First-principles data

r2SCAN meta-GGA run on Pb4Ge7C5 (Pm), on the lattice of Sn4Ge7C5 finished: DOS near EF (about ±0.4 eV) = 0.247 states/eV per atom
MS0 run on As2NbTe3 (P-3m1) finished: DOS near EF (about ±0.4 eV) = 0.487 states/eV per atom
DFT (PBEsol) run on BiC2Pb3Y8 (Amm2, #38) finished: DOS near EF (about ±0.4 eV) = 0.457 states/eV per atom
r2SCAN meta-GGA run on Sn3Ge2Si (P3m1), +0.75% biaxial strain in the (0001) plane finished: DOS near EF (about ±0.4 eV) = 0.112 states/eV per atom, energy difference ΔE with respect to the unstrained lattice = 1.033 meV/atom, average in-plane stress (σxx + σyy)/2 (tensile > 0) = 0.846 GPa
HSE06 hybrid DFT run on Co4FePtNi12 (P-1), +2% uniaxial strain along [100] finished: DOS near EF (about ±0.4 eV) = 0.261 states/eV per atom, spin polarization near the Fermi level = -20.25 %, maximum site-projected spin moment = 3.349 μ_B
DFT (PBEsol) run on Al10CuNi8Rh (I4/mmm, #139), under biaxial strain of +4.5% in the (001) plane finished: DOS near EF (about ±0.4 eV) = 0.423 states/eV per atom, energy difference ΔE with respect to the unstrained lattice = 24.94 meV/atom, average in-plane stress (σxx + σyy)/2 (tensile > 0) = 7.736 GPa
r2SCAN meta-GGA run on Cd5S2Se2Te (P1), Cm order with 47% unlike pairs (remark: doubtful: this method may have relaxed the cell to another structure than the given one) finished: DOS near EF (about ±0.4 eV) = 0.095 states/eV per atom, total-energy difference E − E(ordered C2/m) = 0.138 meV/atom
r2SCAN+rVV10 run on Ti3SnSe3Te5 (P3m1) finished: DOS near EF (about ±0.4 eV) = 0.500 states/eV per atom
BLYP run on Co3Re2Zn (P-3m1, #164) finished: DOS near EF (about ±0.4 eV) = 1.217 states/eV per atom, spin polarization near the Fermi level = -23.25 %, maximum site-projected spin moment = 1.286 μ_B
OFR2 run on AlAu6Ba2Tl5 (Pm, #6) finished: DOS near EF (about ±0.4 eV) = 0.389 states/eV per atom
r2SCAN meta-GGA run on ZnV2O4 (I41/amd), +3% biaxial strain in the (001) plane finished: DOS near EF (about ±0.4 eV) = 0.543 states/eV per atom, maximum site-projected spin moment = 1.675 μ_B; vs lab value: unstrained ZnV2O4 (I41/amd): ordered moment 0.65 μB (for V, 1.8 K, neutron powder diffraction)
r2SCAN+rVV10 run on LaMnAl6 (P4/mmm), spins alternating (110) planes finished: DOS near EF (about ±0.4 eV) = 0.458 states/eV per atom, maximum site-projected spin moment = 2.877 μ_B
OFR2 run on CrRuSb2 (Pmc21, #26), FM configuration finished: DOS near EF (about ±0.4 eV) = 0.491 states/eV per atom, spin polarization near the Fermi level = -9.69 %, maximum site-projected spin moment = 2.954 μ_B
optPBE-vdW run on Fe2Sc7Te2 (Imm2, #44) finished: DOS near EF (about ±0.4 eV) = 0.933 states/eV per atom, spin polarization near the Fermi level = -2.29 %, maximum site-projected spin moment = 0.203 μ_B
MS0 run on BaO6PRh (P-31c, #163) finished: DOS near EF (about ±0.4 eV) = 0.545 states/eV per atom
DFT (PBEsol) run on CrPd5Te (P4/mmm) finished: DOS near EF (about ±0.4 eV) = 0.790 states/eV per atom, maximum site-projected spin moment = 3.212 μ_B
r2SCAN meta-GGA run on LaCuV2O7Cl (P4/mmm) (remark: doubtful: the average over energy may be far from the value at the Fermi level itself, and can even change the other way) finished: DOS near EF (about ±0.4 eV) = 0.222 states/eV per atom
DFT (PBEsol) run on Al3CuLiNiY3 (P-62c, #190), under biaxial strain of +2.4% in the (0001) plane finished: DOS near EF (about ±0.4 eV) = 0.810 states/eV per atom, energy difference ΔE with respect to the unstrained lattice = 4.549 meV/atom, average in-plane stress (σxx + σyy)/2 (tensile > 0) = 1.010 GPa
DFT (PBEsol) run on Fe11Ir4Mn (Pm-3m, #221) finished: DOS near EF (about ±0.4 eV) = 1.001 states/eV per atom, spin polarization near the Fermi level = 8.15 %, maximum site-projected spin moment = 2.574 μ_B
r2SCAN meta-GGA run on IrNiRuSi3 (Pm, #6) finished: DOS near EF (about ±0.4 eV) = 0.375 states/eV per atom
r2SCAN meta-GGA run on MoPd3Se6Te2 (P1, #1) finished: DOS near EF (about ±0.4 eV) = 0.497 states/eV per atom
WC run on FeRu2 (I4/mmm) finished: DOS near EF (about ±0.4 eV) = 1.088 states/eV per atom, maximum site-projected spin moment = 1.874 μ_B
OFR2 run on Au3C6N6NaPd (P312, #149) (remark: doubtful: the average over energy may be far from the value at the Fermi level itself, and can even change the other way) finished: DOS near EF (about ±0.4 eV) = 0.328 states/eV per atom
TASK run on PtSiTa (Pnma, #62), under biaxial strain of +0.75% in the (001) plane finished: DOS near EF (about ±0.4 eV) = 0.445 states/eV per atom